[r2SCAN meta-GGA] Ni2B (Pa-3): density = 7.66 g/cm³, energy above competing phases = 132 meV/atom, cohesive energy = 5.32 eV/atom, states at Fermi level = 0.37 per eV per atom [lab value: Ni2B (I4/mcm): density = 7.9 g/cm³ (298 K)]
[r2SCAN+rVV10] TaSe2 (P-62c) (remark: the magnetic order is undecided): net moment = 0.2 μB per atom
[r2SCAN+rVV10] Ag5Al3Se6I2 (I-43m): net moment = 0.0 μB per atom
[r2SCAN meta-GGA] Mg5Ta4O15 (P1): density = 6.76 g/cm³, cohesive energy = 6.52 eV/atom
[r2SCAN+rVV10] Cd3Zn7Cl16 (Pm), temperature: 420, phases: crystal: volume of the crystal at 420 K, by ab initio dynamics = 24.98 Å³ per atom
[r2SCAN+U+rVV10] Na2Cu(SO4)2 (P-1): bulk modulus = 39 GPa
[r2SCAN, from the Fermi surface] Zr2FeAl3 (R-3m): mean plasma frequency = 3.55 eV
[r2SCAN+rVV10] (SF6)(F2) (C2/c), (112) surface: surface energy = 0.1 J/m²
[HSE06 hybrid DFT] AlV(P2O7)2 (P21/c): theoretical band gap = 2.7 eV
[r2SCAN+rVV10] Na3Ga3SiSe8 (P422): shear modulus = 15 GPa, Young's modulus = 38 GPa
[r2SCAN+rVV10] Ba3BiO5 (P4/m): energy of formation = -2.4 eV per atom
[r2SCAN+rVV10] HfNi6InGa6 (R-3m): energy of formation = -0.3 eV per atom
[r2SCAN+D4] TiS5 (Cmcm): energy of formation = -0.7 eV per atom
[r2SCAN+rVV10] RaHfN2 (P4/nmm): density = 9.70 g/cm³, energy above competing phases = -124 meV/atom, cohesive energy = 6.02 eV/atom
[r2SCAN meta-GGA] BiAl2S4 (P4/nnc), (210) surface: surface energy = 0.4 J/m²
[r2SCAN, against HSE06's band edges] LaOSe (I4/mmm), interstitial H: defect's donor level, below the conduction-band bottom = 1.29 eV, defect's deepest level, from the nearer band edge = 0.83 eV, defect's acceptor level, above the valence-band top = 0.83 eV, formation energy of interstitial H⁺ at the valence-band top = 0.69 eV
[rev-vdW-DF2] Sn2O3 (R-3): density = 5.46 g/cm³, energy above competing phases = 43 meV/atom
[DFT (PBEsol)] Na3Zr12C8O8 (R-3m): volume = 13 Å³ per atom
[r2SCAN meta-GGA] V24Si24SbAs22Te(001) (P4mm): surface energy = 0.8 J/m²
[DD-r2SCANH] CaTi2O5 (Pnma): excess of the least direct gap over the band gap by DD-r2SCANH = 0.09 eV
[an estimate of Ce³⁺'s light (PBEsol ΔSCF and a learned potential's force constants)] Li2CaMgAl2N4 (P-1): estimated Stokes shift of Ce³⁺ = 0.17 eV, estimated width of each of Ce³⁺'s two emission bands at 300 K = 182 meV
[rev-vdW-DF2] Ge3As2Te6 (P6_3mc): net moment = 0.0 μB per atom
[r2SCAN meta-GGA] Th2CuAl2Si3(01-13) (P3m1): surface energy = 1.2 J/m²
[r2SCAN meta-GGA] Ti4Au4C3 (P4/mmm), (001) surface: adsorption energy of F by r2SCAN = -0.47 eV